r²SCAN gives orthorhombic Rb₂Pd₃Se₄ (Fddd) a calculated maximum bandgap in the neighbourhood of the Fermi energy of 1.099 eV and a calculated energy gap between occupied and unoccupied states of 1.099 eV. GGA-PBEsol predicts that As on the S site (As_S) (site 1 of 6) in trigonal CdZn₅S₆ (P3m1) (1 of 18 replaced) has a calculated maximum bandgap in the neighbourhood of the Fermi energy of 1.440 eV and a calculated energy gap between occupied and unoccupied states of 0.000 eV. LDA gives the (110) surface plane of chalcopyrite cadmium germanium diarsenide (thickness t = 4.2 Å) (remark: doubtful: it includes the strain energy of another functional's geometry) a surface formation energy of 0.58 J m⁻². GGA-PBE gives the (110) surface plane of cubic zirconium(IV) silicate (ZrSiO₄) (F-43m) (thickness t = 8.8 Å) (remark: doubtful: it includes the strain energy of another functional's geometry) a surface formation energy of 1.41 J m⁻². In experiments on GaSe (R3m), the band gap is 2.0 eV. HSE06@PBE predicts that 3R-gallium monoselenide has a calculated maximum bandgap in the neighbourhood of the Fermi energy of 1.496 eV and a calculated energy gap between occupied and unoccupied states of 1.496 eV. MACE-MPA-0+D3(BJ) (machine-learned potential) predicts that a neutral O vacancy (site 3 of 4) in monoclinic LaTaO4 (P21/c) (24-atom cell, from the pure elements) has a defect formation enthalpy ΔHf of 6.82 eV. r²SCAN predicts that the (111) surface plane of vacancy-ordered double perovskite cesium hexabromostannate(IV) (thickness t = 18.7 Å) has a surface formation energy of 0.08 J m⁻². GGA-PBE predicts that Fe substituting for Ni (site 5 of 5) in Pt3Ni5Si8 (Pm) (1 in 10) has a ΔE_sub of -0.12 eV. LDA predicts that the (11-20) surface plane of trigonal MgCdS₂ (P3m1) (thickness t = 6.1 Å) (remark: doubtful: it includes the strain energy of another functional's geometry) has a surface formation energy of 0.62 J m⁻². r²SCAN+D4 predicts that S on the N site (S_N) in willemite-II trisilicon tetranitride (I-43d) (1 of 16 replaced) (remark: doubtful: it includes the strain energy of another functional's geometry) has a ΔE_sub of 5.80 eV. rev-vdW-DF2 gives a neutral Si-on-Ge antisite (Si_Ge) in monoclinic Mg₂GeSiN₄ (Pc) (pure-element reservoirs, 32-atom supercell) (remark: doubtful: it includes the strain energy of another functional's geometry) a defect formation enthalpy ΔHf of -2.62 eV. GGA-PBE gives orthorhombic Ti₅CN₄ (Immm) a length of lattice vector a of 3.014 Å, a lattice parameter b of 4.264 Å, a c-axis length of 15.07 Å, a crystallographic density Dx of 5.269 g/cc, a mean distance to the closest neighbouring atom of 2.123 Å and a shortest interatomic contact of 2.120 Å. r²SCAN gives the (010) surface plane of monoclinic W₂MoGeSi₅ (Cm) (thickness t = 9.1 Å) a work function φ of 4.31 eV. GGA-PBE gives the (100) surface of BaMgGe (P4/nmm) (9.3 Å film) a density of states within about 0.2 eV of the Fermi energy of 0.281 states/eV per atom. In the lab, BiVO4 (I41/a) shows a = 5.147, c = 11.722 Å (tetragonal scheelite type). r²SCAN gives tetragonal scheelite bismuth vanadium tetraoxide (I4₁/a) a length of lattice vector a of 5.121 Å and a c-axis length of 11.62 Å. vdW-DF-C09 gives Zr2NiZnAl2 (C2/m) a density of states within about 0.2 eV of the Fermi energy of 0.735 states/eV per atom. r²SCAN gives a neutral vacant Mg site (Va_Mg) in niningerite (magnesium monosulfide) (Mg-rich limit, 54-atom supercell) a defect formation enthalpy ΔHf of 6.00 eV. LDA predicts that an atomically thin sheet of tetragonal MgPbO₂ (P4mm) (number of layers: 4) has an electron affinity of 2.64 eV. vdW-DF-C09 predicts that a neutral In-on-Sc antisite (site 2 of 2) in Sc4InN5 (R-3m) (30-atom cell) has a calculated maximum bandgap in the neighbourhood of the Fermi energy of 0.808 eV and a calculated energy gap between occupied and unoccupied states of 0.808 eV. GGA-PBEsol gives a (110) thin film of elemental iron (Fe) (thickness ≈ 10 Å) a magnetic moment per atom of 2.40 Bohr magnetons per atom. GGA-PBEsol predicts that Au on the Ni site (Au_Ni) in perovskite potassium trifluoronickelate (Pm-3m) (1 of 6 replaced) has a net spin magnetisation per cell of 1.001 Bohr magnetons and a maximum local spin moment of 1.494 Bohr magnetons. GGA-PBE predicts that NaLiTa2O6 (R3) has a length of lattice vector a of 5.398 Å and a c-axis length of 13.88 Å. GGA-PBEsol predicts that a (001) thin film of ytterbium(II) telluride (YbTe) (around 12 angstroms thick, outermost ytterbium swapped out for cadmium) (remark: doubtful) has a calculated Eg of 0.00 eV. GGA-PBEsol gives the (100) surface of orthorhombic SrSnO3 (Pnma) (8.7 Å film) (remark: doubtful: it includes the strain energy of another functional's geometry) a surface formation energy of 1.32 J m⁻². r²SCAN gives rhombohedral ScInGaAlO₆ (R3) (remark: doubtful: it includes the strain energy of another functional's geometry) an excess enthalpy over a mechanical mixture of R3 In₂GaAlO₆ and R3 Sc₂GaAlO₆ of 1.136 meV/atom. GGA-PBEsol gives HfZrTi6N8 (P2/m) a calculated Eg of 0.00 eV. PET-OMat-S+D3(BJ) (machine-learned potential) predicts that Hf3Se5S (P31m) has a V/N of 23.9 A^3/atom. PBE+D3(BJ) predicts that monoclinic BiSb₃Se₂Te₄ (Cm) has an average layer spacing d_avg of 9.781 Å. r²SCAN+rVV10 gives Hf2Zr3N5 (C2/m) a density of states within about 0.4 eV of the Fermi energy of 0.307 states/eV per atom. MACE-MPA-0 (machine-learned potential) predicts that the (110) surface plane of L21 TiFe₂Sn (thickness t = 4.2 Å) has a surface formation energy of 1.68 J m⁻². SevenNet-0 (machine-learned potential) predicts that the (111) surface plane of c-elemental silicon (6.3 Å film with H-terminated surfaces) has a surface formation energy with respect to the bulk and H₂ molecules of -0.013 J m⁻². optB88-vdW gives the (11-20) surface plane of trigonal Al₂GaP₂As (P3m1) (thickness t = 7.8 Å) (remark: doubtful: it includes the strain energy of another functional's geometry) a surface formation energy of 0.95 J m⁻².